When covellite copper monosulfide is calculated with revPBE+D3, the formation energy from the elements is -0.15 eV/atom. In the lab, it shows a formation enthalpy of -53 kJ/mol, or -0.275 eV/atom (hexagonal).
We ran r2SCAN+rVV10, corrected for spin-orbit coupling on Pb2Nb2O3(SeO3)4 [C2/c] and found that its formation energy from the elements is -1.58 eV/atom.
When AgIO3 [Pca21] is calculated with r2SCAN, corrected for spin-orbit coupling, the formation energy from the elements is -0.31 eV/atom. Experiment gives it a formation enthalpy of -171.1 kJ/mol (298 K).
We ran HSEsol on gamma-germanium(IV) nitride and found that its formation energy from the elements is -0.11 eV/atom. When Ge3N4 (phase not stated) is measured, the formation enthalpy is -61.9 kJ/mol (298 K).
When rhombohedral thallium bismuth telluride [R-3m] is calculated with r2SCAN+rVV10, the formation energy from the elements is -0.34 eV/atom.
We ran HSE06+D3 on tetragonal CuSr2O2Br2 [I4/mmm] and found that its formation energy from the elements is -2.16 eV/atom.
We ran MACE-MPA-0 (a learned potential that was trained on PBE), at its own relaxed structure and not DFT's on antifluorite dipotassium oxide and found that its formation energy from the elements is -0.98 eV/atom. As measured, it has a formation enthalpy of -361.5 kJ/mol, or -1.249 eV/atom (298 K).
We ran rev-vdW-DF2 on triclinic Nb2Tl4S11 [P-1] and found that its formation energy from the elements is -0.60 eV/atom.
When orthorhombic perovskite terbium orthoferrite is calculated with BLYP, the formation energy from the elements is -2.52 eV/atom. When it is measured, the formation enthalpy is -1372 kJ/mol (298.15 K, solid-state electrochemical cells and DSC).
When trigonal lithium hexafluorozirconate is calculated with PBE+D3, the formation energy from the elements is -3.45 eV/atom.
When GaV4S8 [F-43m] is calculated with DFT-r2SCAN, the formation energy from the elements is -1.14 eV/atom.
We ran PET-MAD (a learned potential that was trained on r2SCAN), at its own relaxed structure and not DFT's on CdI2-type MgI2 [P-3m1] and found that its formation energy from the elements is -1.24 eV/atom. In experiments on MgI2 (P-3m1), the formation enthalpy is -364.1 kJ/mol, or -1.258 eV/atom (quoted from a thermochemical compilation).
When orthorhombic Cr3B4 [Immm] is calculated with BEEF-vdW, the formation energy from the elements is -0.45 eV/atom. As measured, it has a formation enthalpy of -281.2 kJ/mol (orthorhombic, 298 K).
We ran LAK on orthorhombic osmium diantimonide [Pnnm] and found that its formation energy from the elements is 0.01 eV/atom. When OsSb2 (Pnnm) is measured, the formation enthalpy is -22.2 kJ/mol (powder, high-temperature direct synthesis calorimetry).
We ran DFT-r2SCAN on enargite-type copper thiophosphate and found that its formation energy from the elements is -0.38 eV/atom.
We ran DFT-PBEsol on orthorhombic ZrCuRbS3 [Cmcm] and found that its formation energy from the elements is -1.33 eV/atom.
When alpha-IrV is calculated with vdW-DF3-opt2, the formation energy from the elements is -0.54 eV/atom.
When trigonal antimony triiodide is calculated with r2SCAN, corrected for spin-orbit coupling, the formation energy from the elements is -0.37 eV/atom. When it is measured, the formation enthalpy is -100.4 kJ/mol (hexagonal, 298 K).
When CsErZnTe3 [Cmcm] is calculated with SCAN, the formation energy from the elements is -1.21 eV/atom.
When chiolite (Al3Na5F14) is calculated with r2SCAN+D4, the formation energy from the elements is -3.54 eV/atom. In experiments on it, the formation enthalpy is -7581.4 kJ/mol (chiolite, single crystal, 298.15 K, solid-electrolyte emf).
We ran DFT-PBE on tetragonal Pb2CsBr5 and found that its formation energy from the elements is -1.17 eV/atom.
We ran HSE06, corrected for spin-orbit coupling on defect chalcopyrite zinc indium telluride and found that its formation energy from the elements is -0.50 eV/atom.
We ran vdW-DF3-opt2 on 1T-titanium(IV) sulfide and found that its formation energy from the elements is -1.40 eV/atom. Experimentally, it has a formation enthalpy of -407 kJ/mol (powder, thermochemical tables of Kubaschewski et al.).
When double perovskite NbAlCa2O6 is calculated with PBE0, the formation energy from the elements is -3.12 eV/atom.